- C₄SiTa₂W (P3m1): OFR2 calculated band-gap energy 0.0 eV
- MnRuW₂ (Fm3̄m): DFT (PBEsol) lowest optical phonon frequency at Γ (imaginary shown as negative) 91.29 cm-1
- Bi₂HfO₆Sr (R3), at 3 GPa: hybrid DFT (HSE06) cell length a 5.969 angstrom, cell length c 14.83 angstrom, density 8.495 g/cm³, average distance from each atom to its closest neighbor 2.158 angstrom, minimum first-shell distance around O 2.041 angstrom, largest O–ligand distance in the first coordination shell 2.408 angstrom
- SeZn (P4₂/mnm): DFT (PBEsol) (remark: without LO-TO splitting) top zone-centre optical mode 233 cm-1 [experiment: SeZn (zincblende, F-43m): highest zone-centre phonon 207 cm⁻¹ (Raman scattering)]
- H₆Mg₂Sr (P4/mmm): MACE-MPA-0 (machine-learned potential) atomic volume 13 Å3/atom
- LuIn6GaN8 (P3m1): HISS calculated minimum direct band gap 1.765 eV
- SrPdAuSi2 (I-4m2), -1.2% uniaxial strain along [110]: rev-vdW-DF2 atomic volume 19 Å3/atom
- SrO3 (Aea2), +1.5% shear strain between [100] and [010]: r2SCAN+D4 strain energy 0.326 meV per atom, shearing stress 0.493 GPa
- Br₂IRb (R3̄m): AM05 atomic volume 37 Å3/atom
- B4AlN2As3 (R3m): DFT (r2SCAN) formation energy from the elements -0.3 eV/atom
- Cd₃S₂Te (R3m): mBJ calculated minimum direct band gap 1.219 eV
- O₄SbSc (P2₁/c): evGW0@r2SCAN calculated band-gap energy 4.7 eV